Computed values

## RbCd2Bi2 (space group I4/mmm)
anisotropic Eliashberg theory in PBEsol results
superconducting temperature by anisotropic Eliashberg theory: 1.4 K

## NiCl3 (nickel trichloride) (space group #167)
GGA-PBE results
volume: 20.1 Å³ per atom

## N2 Nb1 Sc1 (space group #194)
HSE results
calculated band gap: 0.42 eV

## Cu2O(SO4) (space group C2/m)
r2SCAN+D4 results
largest atomic moment: 0.64 μB
magnetisation: 0.00 T
lead of parallel spins over the best other order: -8 meV per magnetic atom
measured: ordered moment 0.86 μB (monoclinic dolerophanite, for Cu, 1.5 K, neutron powder diffraction); CuS0.5O2.5 (alloy, C2/m): saturation moment per atom 0.0575 μB (along b, 1.5 K, neutron diffraction)

## orthorhombic Ni4B3
r²SCAN results
shear modulus: 118 GPa
Young's modulus: 310 GPa

## Cu(OH)F (copper hydroxide fluoride) (space group #14)
r2SCANh results
formation energy: -1.36 eV per atom

## Mg3TeS2 (space group Pnma)
r²SCAN results
volume: 26.9 Å³ per atom

## Ag3CaMn4O12 (space group Im-3)
GGA-PBE results
volume: 10.3 Å³ per atom

## Ta3Os5B2 (space group P4/mbm)
GGA-PBE results
net magnetic moment: 0.00 μB per atom

## HfIrSn (space group P-62m)
r²SCAN results
net magnetic moment: 0.00 μB per atom

## Mg4Pd (space group P4/nbm)
GGA-PBE results
bulk modulus: 41 GPa

## Ag1 Sc1 Se2 (space group #160)
r2SCAN+D4 results
net magnetic moment: 0.00 μB per atom